First-principles data

formula & space group & case & expt. & functional & result \\
\hline
β-NaS & - & (11-20) slab, d$_{slab}$ = 8.9 Å & - & HSE06 & calculated band gap E$_{g}$ 2.6 eV \\
KPd$_{2}$O$_{3}$ & R-3m & - & a = 6.073, c = 18.777 Å (powder X-ray diffraction) & PBE & lattice constant a 6.228 Å; lattice parameter c 18.56 Å; mass per unit volume 4.793 g cm⁻³; average nearest-neighbor distance 2.163 Å; average distance between K and its 6 nearest neighbours 2.757 Å \\